First-principles data

1T-TiSe2 [P-3m1], at 6 GPa by GFN1-xTB (tight binding) (remark: doubtful: it relaxed to a cell whose proportions differ from the given one's by over 8%) -> calculated band gap 0.0 eV; vs experimental value: TiSe2 (1T, normal state (1x1x1), P-3m1) at ambient pressure: band gap 0.07 eV (300 K, earlier equilibrium experiments)
wurtzite MgTe [P63mc], +1.5% biaxial strain in the (0001) plane by GW (G0W0 from PBE) -> calculated band gap 3.3 eV; vs experimental value: unstrained MgTe (β, wurtzite, P63mc): band gap 3.49 eV (direct)
SiGe [P-6m2], +0.8% biaxial strain in the (0001) plane by GFN1-xTB (tight binding) -> calculated band gap 0.3 eV; vs experimental value: Si0.5Ge0.5 (alloy, amorphous): optical gap 1.43 eV (film, hydrogenated a-Si,Ge:H, about 50 at.% Ge, magnetron sputtered, Tauc plot)
Al4P2AsSb [Pmm2] by LDA -> calculated band gap 0.4 eV
Zr2AlC MAX phase, +1% uniaxial strain along [0001] by GGA-PBEsol -> calculated band gap 0.0 eV
ZrGeSi2O8 [Imm2] by HSE06@PBE -> calculated band gap 4.7 eV
Bi2Sb2Se3Te3 [Cm] by PBEsol+D3(BJ) -> calculated band gap 0.0 eV
LaYO3 [P3m1] by r²SCAN -> calculated band gap 4.5 eV
Ba2ZrTiO6 [P4/mmm], +3% uniaxial strain along [001] by PBEsol0 -> calculated band gap 3.9 eV; vs experimental value: unstrained Ba2ZrTiO6 (alloy, Pm-3m): band gap 3.3 eV (diffuse reflectance)
Nb2Zr2N3 [I4/mmm], +2.4% uniaxial strain along [110] by AM05 -> calculated band gap 0.0 eV
ZnGeN2 [P21/c] by HSE06@PBE -> calculated band gap 3.0 eV; vs experimental value: ZnGeN2 (Pna21): band gap 3.2 eV (powder, diffuse reflectance at room temperature)
IrV2NbO8 [C2/m] by SCAN -> calculated band gap 0.0 eV
CsRbSiBrI5 [Imm2] by GGA-PBE -> calculated band gap 0.3 eV
TiO2(B) by r²SCAN -> calculated band gap 3.2 eV; vs experimental value: band gap 3.0 eV (TiO2 (B), n-type)
Ge2As2Te5 [P-3m1], +0.5% uniaxial strain along [11-20] by HSE06@PBE -> calculated band gap 0.5 eV
YScIn2N4 [Fmmm] by GLLB-SC -> calculated band gap 2.3 eV
ScV2N2Cl [P-6m2] by TPSS -> calculated band gap 0.0 eV
Hf3NbO8 [I-42m], -0.5% uniaxial strain along [001] by GGA-PBEsol -> calculated band gap 0.0 eV
CdHgBeTe3 [P3m1], +1.5% uniaxial strain along [1-100] by TPSS -> calculated band gap 0.5 eV
SnGe5N8 [R-3m], -1% uniaxial strain along [1-100] by GGA-PBEsol -> calculated band gap 1.0 eV
rock-salt CsI, +3% biaxial strain in the (001) plane by HSE06@PBE -> calculated band gap 4.8 eV; vs experimental value: unstrained CsI (B2 (CsCl-type), Pm-3m): band gap 6.3 eV
Zr3HfO8 [Pmm2], +3% uniaxial strain along [001], other dimensions held by HSE06@PBE -> calculated band gap 6.3 eV
WMo3S8 [Imm2], +1% biaxial strain in the (010) plane by vdW-DF-C09 -> calculated band gap 0.7 eV
tetragonal BaO2 [I4/mmm], +3% uniaxial strain along [110], other dimensions held by HSE06@PBE -> calculated band gap 3.8 eV